Formula & Space group & System & Functional & Remark & Result & experiment \\
\hline
Cr1 Ge1 Te3 & R-3, #148 & isolated sheet, 2L & DFT-r2SCAN & - & ionization energy 5.17 eV & - \\
Bi1 I1 Te1 & P6_3mc, #186 & isolated sheet, 4L & r2SCAN+D3(BJ) & - & calculated bandgap 0.58 eV & bulk Bi1 I1 Te1 (trigonal polar layered, P3m1): band gap 0.36 eV (optical spectroscopy) \\
Cd3SSe2 & Imm2 & (010) surface, 6.4 Å film & DFT-PBEsol & - & ionization energy 5.75 eV & - \\
Cd1 Hg1 S1 Te1(11-20) & P3m1, #156 & slab thickness = 8.7 Å & DFT-HSE06 & - & calculated bandgap 1.99 eV & - \\
ilmenite CoTiO3(0001) & - & slab thickness = 14.0 Å & PBE0 & - & magnetic moment per atom 0.60 μ_B/atom & - \\
Bi1 Cd1 Cl1 O2 & P2_1/m, #11 & isolated sheet, layer number N = 1 & PBE+D3 & - & ΔE_f -1.10 eV/atom & - \\
Ge2SiN4 & P21/m & (010) surface, 6.0 Å film & HSE06@PBE & - & calculated bandgap 2.69 eV & - \\
ordered Li2S0.5Se0.5 & R-3m, #166 & - & DFT-HSE06 & - & calculated lowest direct band-gap energy E_dir 4.555 eV & - \\
Ni3Au2Cd3 & Pmmm & neutral Au vacancy (next to 4 Cd and 8 Ni), 32-atom cell, from the pure elements & DFT (LDA) & doubtful: it includes the strain energy of another functional's geometry & energy of formation 2.22 eV & - \\
Pt5S2Se8 & P-3m1 & neutral Pt interstitial, 45-atom cell, from the pure elements & r2SCAN+rVV10 & doubtful: it includes the strain energy of another functional's geometry & energy of formation 2.12 eV & - \\
SnGeSi14 & Cm & - & PBE+rVV10L & doubtful: it includes the strain energy of another functional's geometry & mixing energy relative to GeSi7 and SnSi7 in the C2/m structure 2.600 meV/atom & - \\
vanadium niobium selenide VNbSe4 & P-6m2, #187 & - & DFT (LDA) & - & DOS within ~0.4 eV of E_F 0.685 states/eV per atom; spin polarization ratio near the Fermi energy -8.38 %; maximum local spin moment 0.629 Bohr magnetons & - \\
Mo1 S1 Se1 & P6_3mc, #186 & isolated sheet, 5L & DFT-PBEsol & doubtful: the gap is so narrow that the bands may be crossed or inverted & calculated lowest direct band-gap energy E_dir 0.278 eV & - \\
ordered In0.75Al0.25As & Pm, #6 & - & PET-OMat-S (machine-learned potential) & - & volume per atom 28.0 A^3/atom & - \\
C15 CaAl2 & - & Ga substitutional on Al (Ga_Al), 1 out of 16 & DFT-PBEsol & - & ΔE_sub -0.22 eV & - \\
Co-Pd-Ni compound CoPd2Ni & Pmm2, #25 & (110) facet, slab thickness = 6.4 Å & DFT-PBEsol & - & mean distance to the closest neighbouring atom 2.473 Å; slab thickness between the outermost nuclei 4.393 Å; shortest interatomic distance d_min 2.427 Å & - \\
titanium niobium molybdenum silicide TiNb2MoSi8 & C222, #21 & - & MACE-MPA-0 (machine-learned potential) & - & ΔE_f -0.52 eV/atom & - \\
molybdenum oxide MoO2 & - & isolated sheet & DFT-HSE06 & - & electron affinity (EA) 5.76 eV & - \\
ordered Mg0.5Cd0.5Se(110) & I-42d, #122 & slab thickness = 8.5 Å & DFT-PBEsol & - & mean distance to the closest neighbouring atom 2.545 Å; slab thickness between the outermost nuclei 6.851 Å; shortest interatomic distance d_min 2.511 Å & - \\
Hf2TiC2O & I4/mmm & - & WC & doubtful: it includes the strain energy of another functional's geometry & ΔE_f -1.60 eV/atom & - \\
Ti-W compound TiW4 & C2/m, #12 & (100) facet, slab thickness = 12.8 Å & DFT-PBEsol & - & mean distance to the closest neighbouring atom 2.616 Å; slab thickness between the outermost nuclei 11.18 Å; shortest interatomic distance d_min 2.513 Å & - \\
Y-Rh compound YRh5 & P6/mmm, #191 & - & DFT-PBEsol & - & volume per atom 16.3 A^3/atom & volume 16.38 Å³/atom (diffraction) \\
wurtzite AlN & P6_3mc, #186 & - & mBJ & - & m_e* 0.33 m_e & - \\
Zn3NiTiSiO8 & R3m & - & PBE+U & - & magnetic moment per atom 0.14 μ_B/atom & - \\